First-principles data

4H-Si (space group P63/mmc) | MEAM (force field) | average volume per atom: 20.1 Å^3/atom [measured: Si (Fd-3m): volume 20.02 Å³/atom (diffraction)]
TaZrHfSe6 (space group Cm) | PBE+D3(BJ) | average volume per atom: 22.9 Å^3/atom
CdCs2S2O6 (space group R-3m) | PBEsol | average volume per atom: 17.4 Å^3/atom
NbTaNa2O6 (space group R3) | SevenNet-0 (machine-learned potential) | average volume per atom: 12.4 Å^3/atom
ZrTiO4 (space group I41/amd) | PET-OMat-S (machine-learned potential) | average volume per atom: 12.6 Å^3/atom
CuCoSi2 (space group Pmn21) | PET-OMat-S (machine-learned potential) (remark: doubtful: it relaxed to a cell whose proportions differ from the given one's by over 8%) | average volume per atom: 12.5 Å^3/atom
TiHfSbP (space group P63mc) | PBE | average volume per atom: 19.4 Å^3/atom
PbPTe3 (space group R-3) | r2SCAN+rVV10 | average volume per atom: 34.0 Å^3/atom
AlAu2Mg (space group P63/mmc) | PBE | average volume per atom: 18.4 Å^3/atom
EuO (space group Fm-3m) | PBE | average volume per atom: 16.2 Å^3/atom [measured: volume 17.01 Å³/atom (diffraction)]
TiSiO4 (space group P2) | rigid-ion Morse (force field) | average volume per atom: 15.5 Å^3/atom
ScGeSi (space group F222) | PBE | average volume per atom: 18.8 Å^3/atom
cubic perovskite MgNaF3 | PBE | average volume per atom: 12.3 Å^3/atom [measured: MgNaF3 (Pnma): volume 11.18 Å³/atom (293 K, diffraction)]
Hf2VRh (space group P4/mmm) | PBEsol | average volume per atom: 16.8 Å^3/atom
Al4Ba (space group I4/mmm) | PET-OMAD-S (machine-learned potential) | average volume per atom: 22.9 Å^3/atom
Al2CuTi (space group Imm2) | EAM (force field) (remark: doubtful: it relaxed to a cell whose proportions differ from the given one's by over 8%) | average volume per atom: 16.0 Å^3/atom
Te-I | PBE | average volume per atom: 35.1 Å^3/atom [measured: volume 33.94 Å³/atom (diffraction)]
ordered SnS1.25Se0.75 (space group Pm) | PBE+D3(BJ) | average volume per atom: 23.7 Å^3/atom
LaYO3 (space group P3m1) | PBEsol | average volume per atom: 14.7 Å^3/atom
rock-salt PbSe (space group Fm-3m) | LDA | average volume per atom: 27.4 Å^3/atom [measured: volume 28.45 Å³/atom (120 K, diffraction)]
TiNb2TaO8 (space group Pm) | PBEsol | average volume per atom: 11.4 Å^3/atom
InGaAsSb (space group Pmm2) | PET-MAD-S 1.6 (machine-learned potential) | average volume per atom: 28.6 Å^3/atom
rutile IrO2 | SevenNet-l3i5 (machine-learned potential) | average volume per atom: 11.0 Å^3/atom [measured: volume 10.68 Å³/atom (diffraction)]
NiCo2Si6 (space group I4/mmm) | PET-OMAD-S (machine-learned potential) | average volume per atom: 12.6 Å^3/atom